Calculated properties

Calculations on AuCu₂Sn (I4̄m2, No. 119) with r²SCAN yield a phonon-induced electrical resistivity parallel to the basal plane at 300 K of 11.44 μΩ cm, a c-axis ρe-ph at 300 K of 13.81 μΩ cm, an electron-phonon coupling constant λ of 0.461 and an electronic mean free path ℓ at 300 K of 9.342 nm. Calculations on BaHf2As2 (I4/mmm) with r²SCAN yield a phonon-induced electrical resistivity parallel to the basal plane at 300 K of 35.15 μΩ cm, a c-axis ρe-ph at 300 K of 62.47 μΩ cm, an electron-phonon coupling constant λ of 0.585 and an electronic mean free path ℓ at 300 K of 4.135 nm. With r²SCAN, we obtain for Hf₂Ru (I4/mmm, No. 139) (at the lattice parameters of Ti₂Ru) a phonon-induced electrical resistivity parallel to the basal plane at 300 K of 8.518 μΩ cm, a c-axis ρe-ph at 300 K of 20.69 μΩ cm, an electron-phonon coupling constant λ of 0.339 and an electronic mean free path ℓ at 300 K of 8.598 nm. With r²SCAN, we obtain for YSc₂Ni₃ (P4/mmm, No. 123) a phonon-induced electrical resistivity parallel to the basal plane at 300 K of 11.40 μΩ cm, a c-axis ρe-ph at 300 K of 15.75 μΩ cm, an electron-phonon coupling constant λ of 0.331 and an electronic mean free path ℓ at 300 K of 6.887 nm. Calculations on PtPd₂Zn (Pmmm, No. 47) with PBEsol yield a phonon-induced electrical resistivity parallel to the basal plane at 300 K of 13.24 μΩ cm, a c-axis ρe-ph at 300 K of 11.98 μΩ cm, an electron-phonon coupling constant λ of 0.423 and an electronic mean free path ℓ at 300 K of 6.522 nm. Calculations on V₃Zn (P4/mmm, No. 123) (at the lattice parameters of V₃Al) with r²SCAN yield a phonon-induced electrical resistivity parallel to the basal plane at 300 K of 39.94 μΩ cm, a c-axis ρe-ph at 300 K of 63.74 μΩ cm, an electron-phonon coupling constant λ of 0.728 and an electronic mean free path ℓ at 300 K of 2.194 nm. Calculations on MgAg3 (P63/mmc) (on the lattice of PdAg3) with PBEsol yield a phonon-induced electrical resistivity parallel to the basal plane at 300 K of 3.241 μΩ cm, a c-axis ρe-ph at 300 K of 2.331 μΩ cm, an electron-phonon coupling constant λ of 0.149 and an electronic mean free path ℓ at 300 K of 35.95 nm. Calculations on Zr₂Ni₂GeSi (P4mm, No. 99) with r²SCAN yield a phonon-induced electrical resistivity parallel to the basal plane at 300 K of 27.13 μΩ cm, a c-axis ρe-ph at 300 K of 53.58 μΩ cm, an electron-phonon coupling constant λ of 0.231 and an electronic mean free path ℓ at 300 K of 6.980 nm. With r²SCAN, we obtain for Sc2SnO (R-3m) a phonon-induced electrical resistivity parallel to the basal plane at 300 K of 22.58 μΩ cm, a c-axis ρe-ph at 300 K of 98.13 μΩ cm, an electron-phonon coupling constant λ of 0.765 and an electronic mean free path ℓ at 300 K of 4.980 nm. With r²SCAN, we obtain for Ca3NiAl3Si2 (P-62m) a phonon-induced electrical resistivity parallel to the basal plane at 300 K of 32.58 μΩ cm, a c-axis ρe-ph at 300 K of 54.12 μΩ cm, an electron-phonon coupling constant λ of 0.368 and an electronic mean free path ℓ at 300 K of 7.707 nm. Calculations on TiTa₂Ru (I4/mmm, No. 139) with r²SCAN yield a phonon-induced electrical resistivity parallel to the basal plane at 300 K of 13.69 μΩ cm, a c-axis ρe-ph at 300 K of 40.30 μΩ cm, an electron-phonon coupling constant λ of 0.406 and an electronic mean free path ℓ at 300 K of 6.567 nm. With r²SCAN, we obtain for LaCo₂B₂ (I4/mmm, No. 139) (under 6 GPa) a phonon-induced electrical resistivity parallel to the basal plane at 300 K of 23.87 μΩ cm, a c-axis ρe-ph at 300 K of 15.50 μΩ cm, an electron-phonon coupling constant λ of 0.325 and an electronic mean free path ℓ at 300 K of 7.651 nm. Experiment gives LaCo2B2 (I4/mmm) at ambient pressure a resistivity of 70 μΩ cm (polycrystal, 300 K, DC four-probe). With r²SCAN, we obtain for Ti2Nb3 (R-3m) (on the lattice of Ti2W3) a phonon-induced electrical resistivity parallel to the basal plane at 300 K of 46.30 μΩ cm, a c-axis ρe-ph at 300 K of 54.77 μΩ cm, an electron-phonon coupling constant λ of 1.165 and an electronic mean free path ℓ at 300 K of 1.651 nm. Calculations on Pd₅SnAs (P4/mmm, No. 123) with r²SCAN yield a phonon-induced electrical resistivity parallel to the basal plane at 300 K of 23.38 μΩ cm, a c-axis ρe-ph at 300 K of 19.87 μΩ cm, an electron-phonon coupling constant λ of 0.382 and an electronic mean free path ℓ at 300 K of 7.621 nm. Calculations on BaAu2AgZn2 (P-3m1) with r²SCAN yield a phonon-induced electrical resistivity parallel to the basal plane at 300 K of 11.52 μΩ cm, a c-axis ρe-ph at 300 K of 58.48 μΩ cm, an electron-phonon coupling constant λ of 0.299 and an electronic mean free path ℓ at 300 K of 12.39 nm. Calculations on CaAg₅Mg (I4̄m2, No. 119) with r²SCAN yield a phonon-induced electrical resistivity parallel to the basal plane at 300 K of 7.365 μΩ cm, a c-axis ρe-ph at 300 K of 7.293 μΩ cm, an electron-phonon coupling constant λ of 0.220 and an electronic mean free path ℓ at 300 K of 19.54 nm. With r²SCAN, we obtain for Mg₃Y₃PtSi₂ (P6̄2m, No. 189) a phonon-induced electrical resistivity parallel to the basal plane at 300 K of 80.34 μΩ cm, a c-axis ρe-ph at 300 K of 24.21 μΩ cm, an electron-phonon coupling constant λ of 0.223 and an electronic mean free path ℓ at 300 K of 8.864 nm. With r²SCAN, we obtain for Pd5CdSe (P4/mmm) a phonon-induced electrical resistivity parallel to the basal plane at 300 K of 29.41 μΩ cm, a c-axis ρe-ph at 300 K of 21.74 μΩ cm, an electron-phonon coupling constant λ of 0.273 and an electronic mean free path ℓ at 300 K of 11.97 nm. Calculations on MgScRh (I4mm, No. 107) with r²SCAN (remark: doubtful) yield a phonon-induced electrical resistivity parallel to the basal plane at 300 K of 30.41 μΩ cm, a c-axis ρe-ph at 300 K of 20.57 μΩ cm, an electron-phonon coupling constant λ of 0.083 and an electronic mean free path ℓ at 300 K of 22.98 nm. Calculations on Hf₂PdCu₃ (P4mm, No. 99) with r²SCAN yield a phonon-induced electrical resistivity parallel to the basal plane at 300 K of 22.48 μΩ cm, a c-axis ρe-ph at 300 K of 74.49 μΩ cm, an electron-phonon coupling constant λ of 0.231 and an electronic mean free path ℓ at 300 K of 9.666 nm. With r²SCAN, we obtain for ScZrSnN (P6̄m2, No. 187) a phonon-induced electrical resistivity parallel to the basal plane at 300 K of 19.54 μΩ cm, a c-axis ρe-ph at 300 K of 147.5 μΩ cm, an electron-phonon coupling constant λ of 0.440 and an electronic mean free path ℓ at 300 K of 7.488 nm. With r²SCAN, we obtain for NbVSi (P4/nmm) a phonon-induced electrical resistivity parallel to the basal plane at 300 K of 21.75 μΩ cm, a c-axis ρe-ph at 300 K of 21.70 μΩ cm, an electron-phonon coupling constant λ of 0.347 and an electronic mean free path ℓ at 300 K of 6.372 nm. With PBEsol, we obtain for Ti₂S (P6₃/mmc, No. 194) (at the lattice parameters of Zr₂S) a phonon-induced electrical resistivity parallel to the basal plane at 300 K of 113.5 μΩ cm, a c-axis ρe-ph at 300 K of 75.55 μΩ cm, an electron-phonon coupling constant λ of 0.362 and an electronic mean free path ℓ at 300 K of 2.543 nm. In the lab, unstrained Ti2S (Pnnm) shows a resistivity of 300 μΩ cm (293 K). With r²SCAN, we obtain for Ti₆InSb₂ (P6̄2m, No. 189) (remark: doubtful) a phonon-induced electrical resistivity parallel to the basal plane at 300 K of 135.9 μΩ cm, a c-axis ρe-ph at 300 K of 31.95 μΩ cm, an electron-phonon coupling constant λ of 0.208 and an electronic mean free path ℓ at 300 K of 5.336 nm.